GeHf2 (space group I4/mcm, no. 140), Ta substitutional on Hf (Ta_Hf), 1 in 16
functional: r²SCAN
unit cell dimension a: 6.572 angstrom
unit-cell parameter c: 5.277 angstrom
average nearest-neighbor distance at the 15-coordinate dopant site: 3.177 angstrom
relative variation of the volume per atom: -1.023 %

rock-salt strontia (space group Fm-3m, no. 225)
functional: r²SCAN
unit cell dimension a: 5.169 angstrom
experimental value: a = 5.15 Å (rock salt)

In3Pu (space group Pm-3m, no. 221)
functional: GGA-PBEsol
unit cell dimension a: 4.568 angstrom
experimental value: a = 4.607 Å (partially ordered AuCu3 type)

AsPb3Zr5 (space group P63/mcm, no. 193)
functional: r²SCAN
unit cell dimension a: 8.752 angstrom
unit-cell parameter c: 6.041 angstrom

MnCo2Ge (space group Fm-3m), Cr substituting for Co, 1 in 16
functional: GGA-PBEsol
remark: doubtful
unit cell dimension a: 5.661 angstrom
average nearest-neighbor distance at the 8-coordinate dopant site: 2.469 angstrom
relative variation of the volume per atom: 0.400 %

Cd3HgMg2Te6 (space group P-4m2, no. 115), Be substitutional on Mg (Be_Mg), 1 in 8
functional: r²SCAN
unit cell dimension a: 4.618 angstrom
unit-cell parameter c: 19.29 angstrom
average nearest-neighbor distance at the 4-coordinate dopant site: 2.518 angstrom
relative variation of the volume per atom: -1.583 %

Ba2YPd3Sb4 (space group C222), Sn substituting for Sb (site 2 of 3), 1 in 12
functional: r²SCAN
unit cell dimension a: 6.692 angstrom
b: 6.699 angstrom
unit-cell parameter c: 11.88 angstrom
average nearest-neighbor distance at the 4-coordinate dopant site: 2.720 angstrom
relative variation of the volume per atom: -0.138 %

SrSi7P10 (space group P1), Te substituting for P (site 10 of 10), 10% Te
functional: r²SCAN
unit cell dimension a: 6.179 angstrom
b: 8.339 angstrom
unit-cell parameter c: 8.293 angstrom
average nearest-neighbor distance at the 3-coordinate dopant site: 2.620 angstrom
relative variation of the volume per atom: 3.706 %

CsCl-type RuTi, Mn substitutional on Ru (Mn_Ru), 1 in 16
functional: r²SCAN
unit cell dimension a: 3.061 angstrom
average nearest-neighbor distance at the 8-coordinate dopant site: 2.617 angstrom
relative variation of the volume per atom: -0.564 %

FeLa2LiO6 (space group R-3, no. 148), In substitutional on Fe (In_Fe), 1 in 4
functional: r²SCAN
remark: not the ground state
unit cell dimension a: 5.534 angstrom
unit-cell parameter c: 13.19 angstrom
average nearest-neighbor distance at the 6-coordinate dopant site: 2.067 angstrom
relative variation of the volume per atom: 4.000 %

CoTi3 (space group Cmcm, no. 63)
functional: r²SCAN
unit cell dimension a: 2.887 angstrom
b: 10.01 angstrom
unit-cell parameter c: 8.473 angstrom

beta-magnesium molybdate (space group C2/m, no. 12), P substitutional on Mg (P_Mg) (site 2 of 2), 1 in 4
functional: r²SCAN
unit cell dimension a: 10.56 angstrom
b: 9.184 angstrom
unit-cell parameter c: 7.101 angstrom
average nearest-neighbor distance at the 6-coordinate dopant site: 2.273 angstrom
relative variation of the volume per atom: 3.817 %

Ge2MnO7Sr2 melilite, S substitutional on O (S_O) (site 2 of 3), 1 in 28
functional: r²SCAN
unit cell dimension a: 8.308 angstrom
unit-cell parameter c: 5.396 angstrom
average nearest-neighbor distance at the doped site: 2.110 angstrom
relative variation of the volume per atom: 2.147 %

AuS2Tl (space group P4/mbm, no. 127), Si substitutional on Tl (Si_Tl), 1 in 8
functional: r²SCAN
unit cell dimension a: 7.455 angstrom
unit-cell parameter c: 3.490 angstrom
average nearest-neighbor distance at the 14-coordinate dopant site: 3.335 angstrom
relative variation of the volume per atom: -3.786 %

Cl4Cs2I2Pd (space group I4/mmm, no. 139), K substitutional on Cs (K_Cs), 1 in 8
functional: r²SCAN
unit cell dimension a: 8.190 angstrom
unit-cell parameter c: 8.894 angstrom
average nearest-neighbor distance at the 18-coordinate dopant site: 4.032 angstrom
relative variation of the volume per atom: -1.052 %

ordered PbS0.625Se0.375 (space group P2/m, no. 10), P substitutional on Se (P_Se) (site 1 of 2), 1 in 6
functional: r²SCAN
unit cell dimension a: 7.373 angstrom
b: 8.515 angstrom
unit-cell parameter c: 7.393 angstrom
average nearest-neighbor distance at the 6-coordinate dopant site: 2.942 angstrom
relative variation of the volume per atom: -1.432 %

Nb6WPd (space group I4/mmm), Zr substituting for Nb (next to 12 Nb, 1 Pd and 1 W), 1 in 24
functional: r²SCAN
unit cell dimension a: 4.612 angstrom
unit-cell parameter c: 13.14 angstrom
average nearest-neighbor distance at the 14-coordinate dopant site: 3.053 angstrom
relative variation of the volume per atom: 0.686 %

A15 Cr3Rh (space group Pm-3n), Y substituting for Rh, 12.5% Y
functional: r²SCAN
unit cell dimension a: 4.646 angstrom
average nearest-neighbor distance at the 12-coordinate dopant site: 2.762 angstrom

AlGaMgSe2Te2 (space group P1, no. 1)
functional: HSE
unit cell dimension a: 5.985 angstrom
b: 6.054 angstrom
unit-cell parameter c: 6.958 angstrom

CrFeCo4Al2 (space group R-3m), Cd substituting for Al, 25% Cd
functional: GGA-PBEsol
unit cell dimension a: 4.008 angstrom
unit-cell parameter c: 19.85 angstrom
average nearest-neighbor distance at the 8-coordinate dopant site: 2.551 angstrom
relative variation of the volume per atom: 3.046 %

Ge5La (space group Immm, no. 71)
functional: r²SCAN
unit cell dimension a: 3.985 angstrom
b: 6.330 angstrom
unit-cell parameter c: 10.07 angstrom
experimental value: a = 4.029, b = 6.307, c = 9.978 Å (single crystal, single-crystal X-ray diffraction, on the paper's own axes)

BNbO4 (space group F-43m)
functional: r²SCAN
unit cell dimension a: 7.597 angstrom

CuIrZn6 (space group Pmm2, no. 25), Ni substitutional on Cu (Ni_Cu), 1 in 4
functional: r²SCAN
unit cell dimension a: 4.255 angstrom
b: 5.282 angstrom
unit-cell parameter c: 4.762 angstrom
average nearest-neighbor distance at the 12-coordinate dopant site: 2.630 angstrom
relative variation of the volume per atom: -0.505 %

Nb5Pt (space group Cmmm, no. 65)
functional: r²SCAN
unit cell dimension a: 4.622 angstrom
b: 13.54 angstrom
unit-cell parameter c: 3.332 angstrom
density ρ: 10.51 g cm⁻³
avg. NN distance rNN: 2.791 angstrom
mean interatomic distance between niobium and its 8 nearest neighbouring atoms: 2.826 angstrom

ordered InP0.4Sb0.6 (space group Immm, no. 71)
functional: r²SCAN
unit cell dimension a: 3.998 angstrom
b: 5.837 angstrom
unit-cell parameter c: 21.60 angstrom
density ρ: 6.596 g cm⁻³
avg. NN distance rNN: 2.829 angstrom
shortest interatomic distance: 2.669 angstrom

RhIn5 (space group I4/mcm), Mg substituting for In (10-fold site), 1 in 20
functional: r²SCAN
unit cell dimension a: 7.045 angstrom
unit-cell parameter c: 10.79 angstrom
average nearest-neighbor distance at the 2-coordinate dopant site: 2.710 angstrom
relative variation of the volume per atom: -0.943 %

RhSn2 (space group I4/mcm), Cr substituting for Rh, 1 in 8
functional: GGA-PBEsol
unit cell dimension a: 6.437 angstrom
unit-cell parameter c: 5.624 angstrom
average nearest-neighbor distance at the 10-coordinate dopant site: 2.792 angstrom
relative variation of the volume per atom: 0.303 %

ordered ZnS0.25Se0.75 (space group P-4m2, no. 115)
functional: r²SCAN
unit cell dimension a: 3.959 angstrom
unit-cell parameter c: 11.18 angstrom

PtSeTe (space group P21/m, no. 11)
functional: GGA-PBEsol
unit cell dimension a: 5.013 angstrom
b: 3.915 angstrom
unit-cell parameter c: 6.755 angstrom
density ρ: 10.06 g cm⁻³
avg. NN distance rNN: 2.578 angstrom
β angle of the conventional unit cell: 90.69 degrees

B11 AuTi (space group P4/nmm, no. 129), Rh substitutional on Au (Rh_Au), 1 in 16
functional: r²SCAN
unit cell dimension a: 3.322 angstrom
unit-cell parameter c: 6.072 angstrom
average nearest-neighbor distance at the 14-coordinate dopant site: 2.962 angstrom
relative variation of the volume per atom: -0.471 %

AlAs3In2 (space group P21, no. 4), Si substitutional on Al (Si_Al), 1 in 4
functional: r²SCAN
unit cell dimension a: 4.255 angstrom
b: 6.863 angstrom
unit-cell parameter c: 11.08 angstrom
average nearest-neighbor distance at the 4-coordinate dopant site: 2.430 angstrom
relative variation of the volume per atom: 0.163 %

RuB2 (ruthenium diboride) (space group Pmmn, no. 59), Ca substitutional on Ru (Ca_Ru), 1 in 8
functional: r²SCAN
unit cell dimension a: 2.868 angstrom
b: 4.675 angstrom
unit-cell parameter c: 4.156 angstrom
average nearest-neighbor distance at the 8-coordinate dopant site: 2.388 angstrom
relative variation of the volume per atom: 3.662 %